Computed values

In the lab, TiO2 (P42/mnm) shows a volume of 10.39 Å³/atom (diffraction). Calculations on rutile TiO2 (space group P42/mnm) with PET-MAD-S 1.6 (machine-learned potential) yield a volume per atom of 10.4 Å3/atom.

With PBEsol, we obtain for the point defect Se_Te× in rhombohedral ordered PbSe0.75Te0.25 (space group R-3m) (32-atom cell, from the pure elements) a formation energy E_f of -0.28 eV.

With PBE, we obtain for the point defect Sn_Zr (site 1 of 2) in orthorhombic ordered Hf0.25Zr0.75O2 (space group Amm2) (1 in 6) a cell length a of 3.619 Å, a lattice parameter b of 7.224 Å, a lattice parameter c of 10.55 Å, an average distance from the impurity site to the 4 nearest atoms of 2.028 Å and a relative change in volume per atom of 0.262 %.

Calculations on the monoclinic ordered Hf0.5Zr0.5O2 (001) surface (space group P21) (5.3 Å film) with PBE yield an EA of 1.73 eV.

In experiments on BiPO4 (monoclinic, P21/c), the formation enthalpy is -1173 kJ/mol. Calculations on orthorhombic bismuth orthophosphate (space group Cmcm) with PBEsol yield a heat of formation of -2.04 eV atom⁻¹.

With PBEsol+D3(BJ), we obtain for tetragonal B2Te5 (space group I4/m) a calculated E_g^dir of 1.149 eV.

Calculations on the (100) surface of Cd2MgSe3 (space group I-4m2) (8.6 Å film) with PBEsol yield an ionization potential (IP) of 5.91 eV.

With LDA, we obtain for the point defect Cl_S in trigonal ordered InSe0.75S0.25 (space group P3m1) (1 in 4) (remark: doubtful: the moment doesn't fit the electron count, so bands are partly filled on this k-mesh) a calculated ε(lowest unoccupied) − ε(highest occupied) of 0.000 eV.

With PBE, we obtain for a (11-20) film of CsKBr2 (about 7 Å thick, with Na for the outermost Cs) a calculated band-gap energy of 3.75 eV.

With r2SCAN, we obtain for the tetragonal CoSi2TiZr (100) surface (space group I-4m2) (5.7 Å film) an electronic density of states near the Fermi level (within about 0.2 eV) of 0.470 states/eV per atom, a spin polarization around the Fermi energy of 6.95 % and a maximum local spin moment of 1.308 μB.

With PBEsol, we obtain for rhombohedral AsCe2N (space group R-3m) (remark: doubtful) an electronic density of states near the Fermi level (within about 0.2 eV) of 1.393 states/eV per atom.

Calculations on the point defect V_W× in hexagonal ordered W0.5Mo0.5OS (space group P-6m2) (24-atom cell) with r2SCAN+SOC yield an electronic density of states near the Fermi level (within about 0.4 eV) of 0.324 states/eV per atom.

Calculations on the rhombohedral NiPd (10-10) surface (space group R-3m) (4.7 Å film) with PBE yield an average nearest-neighbor distance of 2.466 Å, a vertical distance between the film's topmost and bottommost nuclei of 3.538 Å and a closest atom–atom distance of 2.397 Å.

Calculations on monoclinic sodium metaantimonite (space group C2/c) with HSE06@PBE yield a calculated band-gap energy of 2.27 eV.

Calculations on a freestanding sheet of GeSb2Se4 with rev-vdW-DF2 (remark: doubtful) yield an ionization potential (IP) of 5.01 eV.

With LDA, we obtain for a neutral Si vacancy (next to 3 Ge and 1 Si) in Ge5Si2 (space group P-1) (28-atom cell, Ge-rich) (remark: doubtful: it includes the strain energy of another functional's geometry) a formation energy E_f of 2.81 eV.

With GFN1-xTB (tight binding), we obtain for Nb2Mo2Se5S (space group Pm) a speed of sound (longitudinal, polycrystalline) of 4.071 km s⁻¹, a transverse acoustic velocity v_T in polycrystalline form of 2.360 km s⁻¹ and a Debye temperature Θ_D from the average sound velocity of 293.4 K.

Calculations on the hexagonal iron monogermanide (10-10) surface (5.7 Å film) with LDA yield a total magnetic moment per atom of 0.89 μB per atom.

With LDA, we obtain for the point defect Sn_Ga in orthorhombic ordered Ga0.5Al0.5N (space group Pmn21) (1 in 8) a calculated max. energy gap near E_F of 2.452 eV and a calculated ε(lowest unoccupied) − ε(highest occupied) of 0.000 eV.

With PBEsol, we obtain for zuktamrurite (iron diphosphide) a volume per atom of 12.4 Å3/atom.

Calculations on the monoclinic Hf2N2O (100) surface (space group C2/m) (11.1 Å film) with PBEsol yield an ionization potential (IP) of 4.80 eV.

Calculations on the orthorhombic CGe4Si2Sn3 (100) surface (space group Imm2) (6.0 Å film) with r2SCAN yield an electronic density of states near the Fermi level (within about 0.2 eV) of 0.237 states/eV per atom.

Calculations on monoclinic ordered W0.5Mo0.5TeSe (space group Pm) with optB88-vdW (remark: doubtful: it includes the strain energy of another functional's geometry) yield a heat of formation of -0.32 eV atom⁻¹.

Calculations on the rock-salt nickelous oxide (110) surface (7.3 Å film) with PBEsol (remark: not the ground state; doubtful) yield a total magnetic moment per atom of 0.31 μB per atom.

Calculations on the point defect Ti_Nb in trigonal C3Nb2Ta (space group P-3m1) (1 in 8) with PET-OMat-S (machine-learned potential) yield a ΔE_sub of -0.95 eV.

With PBE, we obtain for the point defect I_Se in trigonal ordered ZnS0.5Se0.5 (space group P3m1) (under +1% of biaxial strain in the (0001) plane, 11.1% I) a cell length a of 3.985 Å, a lattice parameter c of 6.520 Å, an average distance from the impurity site to the 4 nearest atoms of 2.799 Å and a relative change in volume per atom of 1.187 %.

With PBEsol, we obtain for orthorhombic O8TiV3 (space group Cmmm) an electronic density of states near the Fermi level (within about 0.4 eV) of 0.472 states/eV per atom, a spin polarization around the Fermi energy of 78.71 % and a maximum local spin moment of 0.777 μB.

Experiment gives LaNbO4 (C2/c) an optical gap of 4.35 eV (from a fit that allows for excitons, at an unstated temperature, by diffuse reflectance, on a powder). With HSE06@PBE, we obtain for the tetragonal lanthanum orthoniobate (001) surface (space group I41/a) (8.6 Å film) a calculated E_g^dir of 5.993 eV.

With LDA, we obtain for a neutral O interstitial in PbWO4 (space group C2/c) (24-atom cell, from the pure elements) (remark: doubtful) a formation energy E_f of 1.55 eV.

Calculations on tetragonal C7Si (space group P-42m) (under +0.8% of biaxial strain in the (001) plane) with PBE yield a cell length a of 3.842 Å and a lattice parameter c of 3.797 Å.

With HSE03, we obtain for Al4P2AsSb (space group Pmm2) a calculated band-gap energy of 1.02 eV.

Calculations on the point defect Mg_Zn in monoclinic MnS2Zn (space group Cm) (1 in 8) with LDA (remark: doubtful: it includes the strain energy of another functional's geometry) yield a ΔE_sub of -1.29 eV.